DFT results

We ran PBE+D3(BJ) on InPS2Te2 (space group C2) (-3% biaxial strain in the (001) plane, other dimensions held) and found that its mean distance to the nearest neighbour is 2.305 Å, its shortest distance from Te to its first shell of neighbours is 2.516 Å and its longest distance from Te to its first shell of neighbours is 2.761 Å. When Mg2Cr3FeO8 (space group C2/m) is calculated with PBE+U, the lattice constant a is 10.36 Å, the lattice constant b is 6.017 Å, the lattice constant c is 6.005 Å and the β of the conventional cell is 125.3 °. When Nb3Al3C5 (space group P6_3/mmc) is calculated with PBEsol (remark: without LO-TO splitting), the highest zone-center phonon frequency is 888 cm-1. When Tl2MgZnH6 (space group Fm-3m) is calculated with PET-OMat-S (machine-learned potential) (remark: without LO-TO splitting), the highest zone-center phonon frequency is 1192 cm-1. When Cu2InAlO4 (space group P-3m1) (+2% biaxial strain in the (10-10) plane, other dimensions held) is calculated with HSEsol, the calculated smallest direct gap is 3.018 eV. We ran LDA on Pb4MoWCr2O12 (space group I4/mmm) (remark: not the ground state) and found that its density is 9.894 g/cm³, its mean distance to the nearest neighbour is 2.064 Å, its lattice constant a is 5.526 Å, its lattice constant c is 15.44 Å and its mean distance from the Pb site to its 12 nearest neighbours is 2.758 Å. Experimentally, YAlO3 (P63/mmc) has a volume of 12.34 Å³/atom (diffraction). When YAlO3 (space group R-3c) is calculated with MACE-MPA-0+D3(BJ) (machine-learned potential), the volume is 10.2 Å³/atom. When NiCo3GeSi3 (space group R3) (at 7.5 GPa) is calculated with MACE-MPA-0 (machine-learned potential), the volume is 10.9 Å³/atom. We ran PBE on Ti3Mo2N5 (space group R-3m) and found that its density of states within about 0.2 eV of the Fermi level is 0.496 states/eV per atom. When rock-salt PbTe (-1.5% biaxial strain in the (110) plane, other dimensions held) is calculated with rev-vdW-DF2, the energy relative to the unstrained cell is 4.947 meV/atom and the mean in-plane stress, positive in tension is -1.517 GPa. As measured, CuCrO2 (R-3m) has an ordered moment of 2.8 μB (for Cr, give or take 0.2, the largest moment of an elliptical helix, at 5 K, by neutron diffraction, on a single crystal). When CuCrO2 (space group C2/m) (+2.4% uniaxial strain along [001], other dimensions held) is calculated with r2SCAN, the largest spin moment on one atom is 2.814 μB. When WSe3 (space group P6/mmm) is calculated with PBE+D3(BJ), the density is 5.464 g/cm³, the mean distance to the nearest neighbour is 2.459 Å, the lattice constant a is 9.514 Å, the lattice constant c is 4.893 Å and the shortest distance from W to another atom is 2.447 Å. We ran PBE on Fe8Co5Pd3 (space group Cmm2) (+1.5% biaxial strain in the (001) plane) and found that its longest distance from Fe to its first shell of neighbours is 3.039 Å and its strain normal to the (001) plane is -1.375 %. We ran PET-MAD-S 1.6 (machine-learned potential) on TlGaPAs (space group Pmm2) and found that its formation energy is -0.15 eV/atom. In experiments on ZnS (F-43m), the volume is 19.78 Å³/atom (diffraction). We ran Stillinger-Weber (force field) on cubic ZnS and found that its volume is 19.8 Å³/atom. We ran PBEsol on Ni2InSn (space group Fm-3m) and found that its formation energy is -0.12 eV/atom. We ran r2SCAN on Cd3Be3S5Se (space group P3m1) (+2% uniaxial strain along [0001]) and found that its lattice constant a is 3.781 Å, its lattice constant c is 19.65 Å, its density is 4.118 g/cm³, its mean distance to the nearest neighbour is 2.257 Å, its shortest distance from Be to its first shell of neighbours is 2.075 Å and its longest distance from Be to its first shell of neighbours is 2.309 Å. When HgZnSn2O6 (space group R3) is calculated with HSE06@PBE, the calculated band gap is 2.00 eV. When SnSi3O8 (space group Fmm2) (on the lattice of GeSi3O8) is calculated with HSE06@PBE, the calculated band gap is 5.36 eV. We ran r2SCAN on GeSiO4 (space group C2) (+3% uniaxial strain along [001]) and found that its mean electron effective mass is 0.60 m_e. We ran PET-OMat-S (machine-learned potential) on Hg2TeS (space group R-3m) and found that its volume is 25.4 Å³/atom. We ran EAM (force field) on CoFe3 (space group P4/mmm) (-0.75% biaxial strain in the (001) plane) and found that its energy relative to the unstrained cell is 0.712 meV/atom and its mean in-plane stress, positive in tension is -1.284 GPa. When Re3Fe3Pt2 (space group Amm2) (-4.5% uniaxial strain along [001]) is calculated with PBE, the net magnetic moment is 0.40 μB/atom. We ran HSE06 on Pb3SnTi2O9 (space group Cmm2) and found that its calculated smallest direct gap is 3.507 eV. In the lab, unstrained MgCu2SiSe4 (Pmn21) shows a volume of 21.98 Å³/atom (293 K, diffraction). We ran r2SCAN on MgCu2SiSe4 (space group Pmn21) (-1.5% uniaxial strain along [100]) and found that its volume is 21.8 Å³/atom. We ran r2SCAN on TaNbC2 (space group P-6) (+0.8% biaxial strain in the (0001) plane) and found that its volume is 12.3 Å³/atom. In experiments on unstrained TiO2 (anatase, I41/amd), the electron mass is 1 m_e (single crystal). When TiO2 (space group C2/m) (on the lattice of ZrO2) is calculated with PBEsol+U (remark: doubtful: a control may not isolate what it is meant to, or may not be quite as described), the mean electron effective mass is 5.28 m_e. When CuIn2SnO6 (space group P-6m2) (+1% biaxial strain in the (0001) plane) is calculated with BLYP, the density of states within about 0.2 eV of the Fermi level is 0.505 states/eV per atom and the largest spin moment on one atom is 0.000 μB. When Ru3Co (space group Pmm2) (on the lattice of Ru3Pt) is calculated with PBEsol, the density of states within about 0.2 eV of the Fermi level is 1.130 states/eV per atom, the mean Fermi velocity is 3.416 10⁵ m/s, the spin polarisation near the Fermi level is 0.46 % and the largest spin moment on one atom is 0.815 μB. When Cd4S3Te (space group P3m1) (-3.6% biaxial strain in the (0001) plane, other dimensions held) is calculated with r2SCAN (remark: without LO-TO splitting), the highest zone-center phonon frequency is 320 cm-1. We ran GFN1-xTB (tight binding) on Al5P2As3 (space group Imm2) and found that its shear modulus (Hill average) is 32.48 GPa, its Young's modulus (Hill average) is 84.14 GPa, its Poisson's ratio (Hill average) is 0.295, its Vickers hardness (empirical estimate) is 4.905 GPa, its longitudinal speed of sound in a polycrystal is 5.855 km/s and its transverse speed of sound in a polycrystal is 3.157 km/s. When Ga4Sb3As (space group P3m1) is calculated with WC, the density of states within about 0.2 eV of the Fermi level is 0.041 states/eV per atom.